First-principles data

[PBEsol] ordered Si₀.₅Ge₀.₅ (P3m1): second-order elastic constant C33 = 181.2 GPa, second-order elastic constant C44 = 46.48 GPa
[r2SCAN+rVV10] SrO₂ (I4/mmm): second-order elastic constant C33 = 152.7 GPa, second-order elastic constant C44 = 37.67 GPa, Poisson's ratio (Hill) = 0.262, speed of sound (longitudinal, polycrystalline) = 5.767 km s⁻¹, aggregate shear-wave velocity V_S = 3.274 km s⁻¹, Debye temperature derived from elastic moduli = 452.7 K
[LDA] Mg2ZnPAs (P3m1): second-order elastic constant C33 = 117.8 GPa, second-order elastic constant C44 = 34.87 GPa
[r2SCAN+D3(BJ)] In4Se3S (P3m1): second-order elastic constant C33 = 33.99 GPa, second-order elastic constant C44 = 10.24 GPa, Poisson's ratio (Hill) = 0.263
[PBEsol] WN (P6₃/mmc): second-order elastic constant C33 = 823.1 GPa, second-order elastic constant C44 = 241.8 GPa
[optB88-vdW] WMoTe4 (P-6m2): second-order elastic constant C33 = 40.49 GPa, second-order elastic constant C44 = 13.48 GPa, Poisson's ratio (Hill) = 0.226
[PBE] In2AlN3 (I-4m2): second-order elastic constant C33 = 192.8 GPa, second-order elastic constant C44 = 94.04 GPa, Poisson's ratio (Hill) = 0.295, calculated Vickers hardness (empirical relation) = 10.24 GPa, speed of sound (longitudinal, polycrystalline) = 6.297 km s⁻¹, aggregate shear-wave velocity V_S = 3.395 km s⁻¹
[rVV10] WMoSe2Te2 (P-6m2): second-order elastic constant C33 = 53.28 GPa, second-order elastic constant C44 = 15.17 GPa, Poisson's ratio (Hill) = 0.230
[r2SCAN] Cs₂TiF₆ (P-3m1): second-order elastic constant C33 = 33.76 GPa, second-order elastic constant C44 = 14.03 GPa, Poisson's ratio (Hill) = 0.295, speed of sound (longitudinal, polycrystalline) = 3.205 km s⁻¹, aggregate shear-wave velocity V_S = 1.729 km s⁻¹, Debye temperature derived from elastic moduli = 217.9 K
[PBE] SnSe₂ (I-42d), on the lattice of GeSe2: second-order elastic constant C33 = 28.76 GPa, second-order elastic constant C44 = 18.93 GPa, Poisson's ratio (Hill) = 0.349, speed of sound (longitudinal, polycrystalline) = 2.441 km s⁻¹, aggregate shear-wave velocity V_S = 1.176 km s⁻¹, Debye temperature derived from elastic moduli = 127.2 K [experiment: unstrained SnSe2 (1T, CdI2-type, P-3m1): Debye temperature = 180 K (powder, calorimetric, low-temperature heat capacity)]
[PBE] ScBN₂ (P4/mmm): second-order elastic constant C33 = 325.1 GPa, second-order elastic constant C44 = 109.8 GPa
[PBE] wurtzite InP: second-order elastic constant C33 = 119.4 GPa, second-order elastic constant C44 = 25.76 GPa, Poisson's ratio (Hill) = 0.278, calculated Vickers hardness (empirical relation) = 4.670 GPa, speed of sound (longitudinal, polycrystalline) = 4.689 km s⁻¹, aggregate shear-wave velocity V_S = 2.599 km s⁻¹ [experiment: InP (F-43m): Poisson's ratio = 0.36, microindentation hardness = 435 kgf/mm², longitudinal speed of sound = 4.99 km/s; InP (zincblende, F-43m): transverse speed of sound = 3.103 km/s (300 K, one of two shear modes)]
[PBE] ordered CaZr₀.₅Ti₀.₅O₃ (P4/mmm): second-order elastic constant C33 = 322.1 GPa, second-order elastic constant C44 = 75.13 GPa
[PBEsol] ordered AlP₀.₅Sb₀.₅ (P-4m2): second-order elastic constant C33 = 99.95 GPa, second-order elastic constant C44 = 45.12 GPa, Poisson's ratio (Hill) = 0.274, calculated Vickers hardness (empirical relation) = 5.435 GPa, speed of sound (longitudinal, polycrystalline) = 5.737 km s⁻¹, aggregate shear-wave velocity V_S = 3.202 km s⁻¹
[r2SCAN+D3(BJ)] GaP (P63mc), on the lattice of InP: second-order elastic constant C33 = 88.34 GPa, second-order elastic constant C44 = 36.72 GPa, Poisson's ratio (Hill) = -0.008, speed of sound (longitudinal, polycrystalline) = 4.913 km s⁻¹, aggregate shear-wave velocity V_S = 3.488 km s⁻¹, Debye temperature derived from elastic moduli = 383.2 K [experiment: unstrained GaP (F-43m): Poisson's ratio = 0.31 (single crystal), longitudinal speed of sound = 6.32 km/s (298 K), transverse speed of sound = 3.75 km/s; unstrained GaP (zincblende, F-43m): Debye temperature = 450 K]
[PBEsol] Al2O3 (R-3): second-order elastic constant C33 = 338.6 GPa, second-order elastic constant C44 = 94.99 GPa, Poisson's ratio (Hill) = 0.228, speed of sound (longitudinal, polycrystalline) = 9.941 km s⁻¹, aggregate shear-wave velocity V_S = 5.898 km s⁻¹, Debye temperature derived from elastic moduli = 935.0 K [experiment: Al2O3 (corundum, R-3c): longitudinal speed of sound = 10.84 km/s; Al2O3 (phase not stated): Debye temperature = 1034 K (300 K, from elastic constants); Al2O3 (sapphire, R-3c): Poisson's ratio = 0.27 (293 K), transverse speed of sound = 6.42 km/s]